With hybrid DFT (HSE06), we obtain for Ge2SnTe2Ti (P4mm) a volume of 22 Å³/atom. Calculations on AsGa2InN2 (P3m1) (5 GPa) with DFT (r2SCAN) yield a volume of 16 Å³/atom. With DFT (LDA), we obtain for Rh (P6_3/mmc) a volume of 13 Å³/atom. Experiment gives Rh (Fm-3m) a volume of 13.75 Å³/atom (diffraction). With BEEF-vdW, we obtain for AsC2Hf4Te (P-6m2) a volume of 17 Å³/atom. Calculations on the yttrium iron aluminum carbide YFe2Al2C (P4/mmm) with DFT (r2SCAN) yield a volume of 14 Å³/atom. With MACE-MPA-0+D3(BJ) (machine-learned potential), we obtain for the magnesium selenide MgSe (P4/nmm) (remark: doubtful: it relaxed to a cell whose proportions differ from the given one's by over 8%) a volume of 22 Å³/atom. Calculations on the zinc yttrium carbide ZnY3C (Pm-3m) with r2SCAN-L yield a volume of 23 Å³/atom. With DFT-PBEsol, we obtain for the lutetium tantalum oxide LuTaO4 (C2/m) a volume of 15 Å³/atom. When LuTaO4 (P2/c) is measured, the volume is 11.92 Å³/atom (diffraction). With MACE-MPA-0 (machine-learned potential), we obtain for Al2AsGa2Sb3 (R3m) a volume of 28 Å³/atom. With DFT (r2SCAN), we obtain for the lithium aluminum selenide LiAlSe2 (P-3m1) a volume of 19 Å³/atom. Calculations on AlO4Sb (P2_1) with hybrid DFT (HSE06) yield a volume of 20 Å³/atom. With DFT-PBEsol, we obtain for the barium strontium calcium telluride BaSr2CaTe4 (P2/m) (biaxially strained by +1% in the (100) plane) a volume of 37 Å³/atom.